Calculated properties

We ran DFT-r2SCAN on trigonal CsCu3O2 in #164 and found that its unit-cell edge length a is 5.105 Å and its c is 5.591 Å. In the lab, it shows a = 5.25, c = 5.442 Å (diffraction).
When rhombohedral CoPdSi4 in #166 is calculated with DFT-r2SCAN, the unit-cell edge length a is 3.858 Å and the c is 19.61 Å.